DFT results

LDA run on CrWN2 (space group P-6m2) finished: magnetization M = 0.00 μB/atom
r2SCAN run on intermetallic Fe5Co3Pt2 (space group P4/mmm, #123) finished: magnetization M = 2.16 μB/atom
PBE+U run on LiNbO3-type NiTiO3, ε_biax = +2% in the (0001) plane finished: magnetization M = 0.00 μB/atom [experiment: unstrained NiTiO3 (R-3): saturation moment per atom 0.446 μB (in a saturating field, 1.5 K, pulsed-field magnetisation)]
PBE+U run on gadolinium iridium arsenide Gd6Ir6As17 (space group I-43m, #217) finished: magnetization M = 0.00 μB/atom
rev-vdW-DF2 run on MnFeSe2 (space group P-4m2) finished: magnetization M = 0.76 μB/atom
LDA run on titanium vanadium iodide TiVI6 (space group P-31m, #162), under uniaxial strain of -0.5% in the [0001] direction finished: magnetization M = 0.28 μB/atom
PBE run on CoAg (space group P63/mmc) finished: magnetization M = 0.86 μB/atom
PBEsol run on magnesium iron chromium oxide MgFeCr4O8 (space group Imm2, #44), uniaxial strain ∥ [100]: +1.5%, transverse dimensions constant finished: magnetization M = 0.29 μB/atom
PBEsol run on intermetallic CoFe3 (space group P4/mmm, #123) finished: magnetization M = 2.27 μB/atom [experiment: CoFe3 (phase not stated): saturation moment per atom 2.5 μB (approximate peak value of Fe-Co alloys near this composition)]
PW91 run on MnCoPt3Ni3 (space group P-4m2) finished: magnetization M = 1.09 μB/atom
PBEsol run on hafnium vanadium selenide HfVSe4, nanosheet, ε = +1% along the shortest lattice translation, zero transverse strain finished: magnetization M = 0.19 μB/atom
PBEsol run on intermetallic CoIr (space group R-3m, #166) (remark: not the ground state; doubtful) finished: magnetization M = 0.70 μB/atom
r2SCAN run on CdCl2-type MnCl2 (space group R-3m, #166), with the lattice vectors of CdCl2 finished: magnetization M = 1.67 μB/atom
r2SCAN run on MgNiTi2O6 (space group R3), at 7.5 GPa finished: magnetization M = 0.20 μB/atom
PBE run on B2 NiMn (space group Pm-3m) finished: magnetization M = 2.16 μB/atom
PBE+U run on Rb2VO3F (space group Pnma) finished: magnetization M = 0.00 μB/atom